Computed values

Q: What does PBEsol+D3(BJ) give for SrCd2P2 in P-3m1?
A: The volume is 22.4 Å³/atom.

Q: What does PBEsol give for NiCo₂CuSn₂ in Immm, orthorhombic?
A: The volume is 14.0 Å³/atom.

Q: What does WC give for Ti₄Si₃Ge in P2/m, monoclinic?
A: The volume is 14.7 Å³/atom.

Q: What does vdW-DF give for PbH2S2 in P-3m1?
A: The volume is 23.0 Å³/atom.

Q: What does r2SCAN give for HfAuCu₄ in F4̄3m, cubic?
A: The volume is 13.6 Å³/atom.

Q: What does PET-OMat-S (machine-learned potential) give for RuAgCu₂ in P2/m, monoclinic (+1.2% biaxial strain in the (001) plane)?
A: The volume is 14.1 Å³/atom.

Task: estimate the HSE06 result for Pd₄Au₂Ag₃ in C2/m, monoclinic.
Answer: volume 16.4 Å³/atom

Task: estimate the PBEsol result for Cu2SiSe4 in I-42m (+1.6% biaxial strain in the (110) plane).
Answer: volume 21.4 Å³/atom

Measurements on Ag (Fm-3m) find a volume of 16.87 Å³/atom (diffraction).
Task: estimate the r2SCAN result for Ag in Im3̄m, cubic.
Answer: volume 17.4 Å³/atom

Q: What does rev-vdW-DF2 give for SiCl₃ in R3̄, rhombohedral (at 0.5 GPa)?
A: The volume is 27.0 Å³/atom.

Q: What does PBEsol give for WTa₂Al₈ in C2/m, monoclinic?
A: The volume is 15.4 Å³/atom.

Q: What does rVV10 give for CrAsS₄ in C2/m, monoclinic (started as C2/m (form 2))?
A: The volume is 19.2 Å³/atom.

When TaN (P-6m2) is measured, the volume is 10.78 Å³/atom (diffraction).
Task: estimate the PBEsol result for theta-TaN in P6̄m2, hexagonal.
Answer: volume 10.6 Å³/atom

Task: estimate the PET-OMat-S (machine-learned potential) result for HfFeBC in P4/nmm, tetragonal (remark: not the ground state).
Answer: volume 10.6 Å³/atom

Task: estimate the r2SCAN result for TaHg₃ in P6̄m2, hexagonal.
Answer: volume 20.5 Å³/atom

Task: estimate the r2SCAN+rVV10 result for LaPb in Pm3̄m, cubic.
Answer: volume 32.1 Å³/atom

Q: What does PBEsol give for Mn₄ZnGaC₂ in P6̄m2, hexagonal?
A: The volume is 10.7 Å³/atom.

Task: estimate the PBEsol result for LuAlH6 in R-3m (at 4 GPa).
Answer: volume 7.4 Å³/atom

In the lab, unstrained RhIn (Pm-3m) shows a volume of 16.32 Å³/atom (diffraction).
Q: What does r2SCAN give for B2 RhIn (+1.5% uniaxial strain along [111])?
A: The volume is 16.6 Å³/atom.

Q: What does PBEsol give for Ba₂Ge₂AsP₃ in C2, monoclinic (+0.8% uniaxial strain along [001])?
A: The volume is 25.9 Å³/atom.

Q: What does rev-vdW-DF2 give for TiMo₂S₂Se₄ in P3m1, trigonal (-1% uniaxial strain along [1-100])?
A: The volume is 20.3 Å³/atom.

Q: What does PBEsol give for Ti3VO8 in C222 (-0.75% biaxial strain in the (100) plane)?
A: The volume is 11.1 Å³/atom.

Q: What does r2SCAN-L give for InP₃N₄ in Cm, monoclinic?
A: The volume is 14.8 Å³/atom.

Q: What does PBEsol give for TiNi₂Zn in P4/mmm, tetragonal?
A: The volume is 12.3 Å³/atom.